Computed values

When Ag2BC2 (I4/mmm) is calculated with SevenNet-l3i5 (machine-learned potential), the bulk modulus B_0 is 101 GPa.
When CuZr (Cm) (+2.4% uniaxial strain along [100]) is calculated with RPBE, the density of states N(E) averaged over approximately E_F ± 0.2 eV is 0.985 states/eV per atom.
When PbFCl (P4/nmm) is measured, the band gap is 5.2 eV (single crystal, reflection spectroscopy). We ran PBEsol on PbFCl (F-43m) and found that its calculated bandgap is 3.69 eV.
When BiPb2YO6 (Fm-3m) is calculated with LDA, the conduction-band effective mass is 0.32 m_e.